Computed values

crystal  symmetry  system  functional  remark  result  experimental value
LuScV2O8  I-4  -  HSE06  -  highest zone-centre vibration of the computed cell 870.4 cm⁻¹; energy of mixing from LuVO4 and ScVO4 in the I41/a structure 7.268 meV/atom  -
Na3TeF  Pm-3m  under an applied pressure of 4 GPa  G0W0+BSE  -  refractive index at 589 nm with excitons 2.146  -
Sc3Sb2S  P-3m1  -  r²SCAN  -  density of states within about 0.2 eV of the Fermi level 0.331 states/eV per atom; Drude plasma energy (mean over directions) 3.230 eV; Drude plasma energy (in the basal plane) 3.643 eV; Drude plasma energy (along c) 2.183 eV; resistivity times mean free path, ρλ (mean over directions) 25.51 10⁻¹⁶ Ω m²; resistivity times mean free path, ρλ (in the basal plane) 20.19 10⁻¹⁶ Ω m²  -
Na2BF5  I41/amd  -  PET-MAD-S 1.6 (machine-learned potential)  -  elastic constant C44 23.09 GPa; highest zone-centre vibration of the computed cell 1069 cm⁻¹; Poisson's ratio (Hill average) 0.283; longitudinal speed of sound in a polycrystal 5.061 km/s; transverse speed of sound in a polycrystal 2.786 km/s; elastic Debye temperature 391.5 K  -
B19 WIr  -  -  r²SCAN  -  density of states within about 0.2 eV of the Fermi level 0.591 states/eV per atom; mean Fermi velocity 6.040 10⁵ m/s  -
Ag2PdPt5  Amm2  -  PBEsol  -  energy of formation 0.05 eV/atom  -
Pb3SnSe4  C2/m  -  PET-MAD-S 1.6 (machine-learned potential)  -  volume 29.1 Å³/atom  -
ZrGa2Si  P4/mmm  -  HSE06  -  elastic constant C33 114.6 GPa; elastic constant C44 45.75 GPa; Poisson's ratio (Hill average) 0.371; longitudinal speed of sound in a polycrystal 4.831 km/s; transverse speed of sound in a polycrystal 2.185 km/s; elastic Debye temperature 286.9 K  -
Sn4Pb  I4/m  -  HSEsol  -  computed band gap 0.00 eV  -
RbHgBiBr3Cl3  P1  -  r²SCANh  -  computed band gap 3.70 eV  -
Rb2InLuS4  P2/m  -  SCAN  doubtful: it includes the strain energy of another functional's geometry  energy of formation -1.57 eV/atom  -
BaSrMg4  Imm2  -  PBEsol  without LO-TO splitting  top optical phonon 213 cm-1  -
TaMoAs2  Imm2  -  PET-OMAD-S (machine-learned potential)  -  volume 16.4 Å³/atom  -
GeSi5C2  Pmm2  -  r²SCAN+SOC  doubtful: the average over energy may be far from the value at the Fermi level itself, and can even change the other way  density of states within about 0.2 eV of the Fermi level 0.044 states/eV per atom  -
Cs2LiTlCl6  Fm-3m  under biaxial strain of +0.5% in the (001) plane  r²SCAN  -  density 4.005 g/cm³; mean distance to the nearest neighbour 2.819 Å; shortest distance from Li to its first shell of neighbours 2.587 Å; longest distance from Li to its first shell of neighbours 2.637 Å; strain normal to the (001) plane -0.469 %  -
Au2Hg2Sc2TeS5  P1  -  PBEsol  doubtful: two programs disagree under PBEsol  mean electron mass 0.81 m_e  -
Nb3CrC4  Pm-3m  under biaxial strain of -2% in the (001) plane  LAK  -  density of states within about 0.2 eV of the Fermi level 0.283 states/eV per atom; spin polarisation near the Fermi level 0.63 %; largest spin moment on one atom 2.453 μB  -
Cs2Ag2ZnHgSe4  C222  -  rev-vdW-DF2  doubtful: the gap is so narrow that the bands may be inverted  hole mass (harmonic mean over directions) 0.321 m_e  -
ZrWSe4  P2/m  lattice fixed to that of ZrTiSe4  LDA (VWN)  -  computed band gap 0.00 eV  -
CsLaO2  P63/mmc  -  DD-r²SCANH+SOC  -  computed band gap 5.28 eV  -
MgZn4SeTe4  Imm2  -1.2% [001] uniaxial strain  r²SCAN  -  volume 28.2 Å³/atom  -
Cs2Ge2O3  R-3m  -  PBEsol  without LO-TO splitting  top optical phonon 622 cm-1  -
K2V2Br5Cl  Amm2  -  vdW-DF2  not the ground state  net moment 0.60 μB/atom  -
FeGa3  P42/mnm  -  N12  -  volume 15.3 Å³/atom  volume = 16.12 Å³/atom (diffraction)
Zr2CrN  R-3m  -  PBEsol  -  lowest optical phonon at the zone centre (negative if imaginary) 91.41 cm⁻¹  -
MgPo  F-43m  -  PBEsol  without LO-TO splitting  top optical phonon 217 cm-1  -
LuHfSbO6  P312  -  DD-r²SCANH+SOC  -  computed band gap 6.20 eV  -
open-framework Si (Si24)  Cmcm  +1.6% uniaxial strain along [010]  r²SCAN  -  volume 21.9 Å³/atom  unstrained Si (Fd-3m): volume = 20.02 Å³/atom (298 K, diffraction)
CrPdNi4  F-43m  lattice fixed to that of WPdNi4  PBEsol  without LO-TO splitting  top optical phonon 432 cm-1  -
YTiNi4Ga2  P-6m2  -  r²SCAN+rVV10  -  energy of formation -0.52 eV/atom  -
Zr2AgAl  P4/mmm  -  HSE06  without LO-TO splitting  top optical phonon 301 cm-1  -
HfZrSe2Te2  P-3m1  +0.5% biaxial strain in the (0001) plane  HSE06+D3(BJ)  -  volume 25.9 Å³/atom  -